* Lu2Hf3 (Cmcm): DFT (r2SCAN) ΔHf 0.0 eV atom⁻¹
* BaCu4Ag(131) (Cmmm, #65): DFT (r2SCAN) vacuum work function 2.9 eV
* V3Rh2B4(010) (Immm, #71): DFT (r2SCAN) vacuum work function 4.6 eV
* Sr3Mg5Se8 (R-3m, #166): r2SCAN+rVV10 shear modulus μ 35 GPa, modulus of elasticity 88 GPa
* C4H2BN (R3m, #160): hybrid DFT (HSE06) calculated energy gap 3.8 eV
* PbGaF7 (P2_1, #4): r2SCAN+rVV10 electron effective mass m* 0.47 m_e
* LiMg4SbTe3 (R3m, #160), neutral Te monovacancy, Te-rich conditions: r2SCAN+rVV10 formation energy E_f 4.0 eV
* MgGeO3 (R3c): DFT (r2SCAN) calculated energy gap 3.5 eV; vs measured: MgGeO3 (Pbca): optical gap = 5.68 eV (polycrystal, 295 K, diffuse reflectance)
* BaAgP (P6_3/mmc, #194): a fit to the RPA's screening (on r2SCAN's bands) screening wavenumber 1.25 Å⁻¹
* LiTlCa2O4 (I4/mmm, #139): r2SCAN+rVV10 calculated density 5.74 g cm⁻³, formation energy ΔEcp relative to the most competing phases 14 meV/atom, cohesive energy 4.76 eV atom⁻¹
* MnFe3N4 (Pmc21): DFT (r2SCAN) volume per atom 11 A^3/atom
* LaDyO3 (Pnma): the study of doping limits (r2SCAN, against HSE06's band edges) n-type doping limit below the conduction band minimum 1.02 eV